DFT results

According to MACE-MPA-0 (machine-learned potential), Rb2AgAuTe2 (space group P-6m2) has a bulk modulus of 24 GPa.
At the PBEsol0 level, Al3NPAs (space group Imm2) (-3% (001) biaxial strain, out-of-plane dimension fixed) shows a calculated smallest direct gap of 1.629 eV.
At the MACE-MPA-0 (machine-learned potential) level, AuPd (space group Pmmn) shows a volume of 16.7 Å³/atom.
At the HSE level, Pd2AgGa2 (space group P-3m1) shows a formation energy of -0.46 eV/atom.
At the TM level, Hf2ZrIn (space group P4/mmm) shows a volume of 21.9 Å³/atom.
According to GGA-PBEsol, Ti5Te (space group Cmmm) has a formation energy of -0.23 eV/atom.
At the AM05 level, Sc6O (space group P-31m) shows a density of states within about 0.2 eV of the Fermi level of 1.478 states/eV per atom.
According to GGA-PBEsol, Mo4InC2As (space group P-6m2) (using the V4InC2As cell parameters) has a density of states within about 0.2 eV of the Fermi level of 0.535 states/eV per atom.
At the GGA-PBEsol level, InAl3N2As2 (space group P3m1) (remark: without LO-TO splitting) shows a highest zone-center phonon frequency of 666 cm-1.
At the r²SCAN level, SiGeO4 (space group C2221) shows a transverse speed of sound in a polycrystal of 3.096 km/s and an elastic Debye temperature of 409.5 K.
At the BLYP level, TiRh7 (space group Fm-3m) shows a density of states within about 0.2 eV of the Fermi level of 1.039 states/eV per atom.
According to GGA-PBEsol, Mn2Co3Al (space group Cmmm) has a bulk modulus of 221 GPa.
According to PET-OMAD-S (machine-learned potential), NiPd2Sn (space group P4/mmm) has a volume of 14.7 Å³/atom.
According to r²SCAN, Sc3Ni2Zn (space group P4/mmm) has a lowest optical phonon at the zone centre (negative if imaginary) of 93.57 cm⁻¹.
According to LDA, ordered Mg0.2Zn0.8Se (space group I-4m2) (biaxially strained by -3% in the (001) plane) has a calculated smallest direct gap of 1.591 eV.
At the GGA-PBEsol level, MgScIrNi (space group F-43m) (remark: without LO-TO splitting) shows a highest zone-center phonon frequency of 316 cm-1.
At the r²SCAN level, Rb3SO4F (space group P-43m) shows a formation energy of -2.23 eV/atom.
At the r²SCAN level, Cs5AuS2Se (space group P4/mmm) shows a mean electron effective mass of 0.46 m_e.
At the HSE level, BaMg2O3 (space group Immm) (at 4 GPa) shows a calculated smallest direct gap of 5.089 eV.
According to LDA, GaAl2N3 (space group P-3m1) has a volume of 8.5 Å³/atom.
At the HSEsol level, Ti2MoSi2 (space group C2/m) (using the Ti2MoAl2 cell parameters) shows a calculated band gap of 0.00 eV.
At the GGA-PBEsol level, Y4Rh4PbSi3 (space group I4mm) shows a volume of 19.4 Å³/atom.
As measured, CrTe2 (P-3m1) has a saturation moment per atom of 0.5667 μB. According to LDA (VWN), 1T-chromium ditelluride has a net magnetic moment of 0.81 μB/atom.
According to r²SCAN, SrIrZn2 (space group R3m) has a resistivity times mean free path, ρλ (in the basal plane) of 15.07 10⁻¹⁶ Ω m² and a resistivity times mean free path, ρλ (along c) of 31.23 10⁻¹⁶ Ω m².